formula & space group & method & mean atomic volume [Å³ per atom] & observed \\
\hline
Sc2AlIn3N6 & Cm & r2SCAN meta-GGA & 14.2 & - \\
Co$_3$Ru & P6$_3$/mmc & DFT (PBEsol) & 10.9 & - \\
tungsten digermanide & I4/mmm & DFT (PBEsol) & 14.9 & - \\
CsKAg$_2$TiTe$_4$ & Pma2 & r2SCAN meta-GGA & 35.2 & - \\
Li$_4$SrPb$_3$N$_4$ & I$\bar{4}$2m & PET-OMat-S (machine-learned potential) & 17.6 & - \\
rock-salt cadmium sulfide & Fm$\bar{3}$m & PET-MAD-S 1.6 (machine-learned potential) & 20.2 & CdS (F-43m): volume = 24.81 Å³/atom (diffraction) \\
TaW$_2$ & Fmmm & EAM (force field) & 16.4 & - \\
TaW & Cmmm & PET-OMAD-S (machine-learned potential) & 16.5 & - \\
orthorhombic tridymite (SiO2) & C2221 & SevenNet-l3i5 (machine-learned potential) & 15.8 & volume = 15.08 Å³/atom (diffraction) \\
sodium bismuth sulfide & R$\bar{3}$m & DFT-LDA & 22.8 & - \\
VGeO4 & Cmmm & DFT (PBEsol) & 9.6 & - \\
InGa$_3$As$_2$Sb$_2$ & Cm & DFT (PBE) & 28.5 & - \\
TlGaTe2 & I4/mcm & DFT (PBEsol) & 29.5 & volume = 30.48 Å³/atom (diffraction) \\
matlockite-type SrFCl & P4/nmm & DFT (PBE) & 20.5 & volume = 19.74 Å³/atom (diffraction) \\
indium phosphide & - & DFT (PBE) & 26.4 & volume = 25.27 Å³/atom (diffraction) \\
ScIn4AlN6 & Pm & PET-OMat-S+D3(BJ) (machine-learned potential) & 11.8 & - \\
GaInAsSb & R3m & PET-MAD-S 1.6+D3(BJ) (machine-learned potential) & 28.2 & - \\
ZrTa2C3 & Immm & PET-OMAD-S (machine-learned potential) & 11.4 & - \\
InAlO$_3$ & R32 & vdW-DF-cx & 10.8 & - \\
MgLa$_6$In & P1 & PW91 & 33.9 & - \\
InAl$_2$N$_3$ & Cm & DFT-LDA & 11.7 & - \\
CdZnS$_2$ & P6$_3$mc & Stillinger-Weber (force field) & 22.2 & - \\
RhCo & R$\bar{3}$m & DFT (PBEsol) & 12.2 & - \\
TlInS2-II & R-3m & PET-MAD-S 1.6 (machine-learned potential) & 24.3 & volume = 23.39 Å³/atom (diffraction) \\